formula	space group	system	method	remark	result	measured
monoclinic Sr$_{2}$Ca$_{2}$Cd$_{2}$P$_{2}$BiSb	Cm, No. 8	-	GGA-PBEsol	-	V/N 27.8 A^3/atom	-
Al2B2P3Sb	R3m	-	DFT-LDA	-	m$_{e}$* 0.35 m₀	-
rhombohedral ordered GeS$_{0.2}$Se$_{0.4}$Te$_{0.4}$	R3m, No. 160	-	PET-OMAD-S (machine-learned potential)	without LO-TO splitting	highest Γ-point phonon frequency 233 cm-1	-
NaAg2ScCl6	R-3	-2% uniaxial strain along [1-100]	r2SCAN meta-GGA	-	lowest optical-branch frequency at the BZ center (negative for an imaginary mode) 33.37 cm-1; relative permittivity ε$_{r}$ (electronic contribution, averaged over directions) 3.459; directionally averaged long-wavelength refractive index 1.860	-
monoclinic SeOF$_{2}$	P2$_{1}$/m, No. 11	-	r2SCAN+D3(BJ)	-	V/N 15.7 A^3/atom	SeOF2 (Pca21): volume 16.44 Å³/atom (diffraction)
rutile SnO2	P42/mnm	+2% biaxial strain in the (100) plane, other dimensions held	HSE06 hybrid DFT	-	calculated VBM–CBM gap 2.30 eV	unstrained SnO2 (P42/mnm): band gap 3.6 eV (bulk)
cubic AuAgIn	F$\bar{4}$3m, No. 216	-	LDA+SOC	-	density of states N(E) averaged over approximately E$_{F}$ ± 0.2 eV 0.405 states/eV per atom	-
monoclinic ordered Mg$_{0.5}$Zn$_{0.25}$Cd$_{0.25}$Te	Pm, No. 6	-	GGA-PBEsol	-	calculated minimum direct band gap 1.459 eV	-
hexagonal AlTe	P6$_{3}$/mmc, No. 194	-	HSE06+D3(BJ)	doubtful: it includes the strain energy of another functional's geometry	ΔE$_{f}$ -0.23 eV atom⁻¹	-
Ba3CoO6	C2/m	-	r2SCAN meta-GGA	-	lowest optical-branch frequency at the BZ center (negative for an imaginary mode) 79.70 cm-1	-
monoclinic Hf$_{3}$S$_{3}$Se$_{2}$Te	Cm, No. 8	-	r2SCAN+D3(BJ)	-	average distance d$_{avg}$ from Hf to the 6 nearest atoms 2.640 Å	-
In3GaPAs3	R3m	-	r2SCAN meta-GGA	without LO-TO splitting	highest Γ-point phonon frequency 322 cm-1	-
tetragonal MgScNO	P4/mmm, No. 123	uniaxial [001] strain of -1.2%	DD-RSH-CAM	-	calculated minimum direct band gap 2.372 eV	-
rhombohedral Ba$_{2}$SrV$_{2}$O$_{8}$	R$\bar{3}$m, No. 166	-	vdW-DF3-opt2	-	V/N 15.3 A^3/atom	-
cubic KTaO$_{3}$	Pm$\bar{3}$m, No. 221	[110], [001] shear strain component = +2.4%	GGA-PBEsol	-	lowest optical-branch frequency at the BZ center (negative for an imaginary mode) 27.31 cm-1	-
1T-HfTe2	P-3m1	at 0.5 GPa	r2SCAN+D3(BJ)	-	volume change -1.927 %	-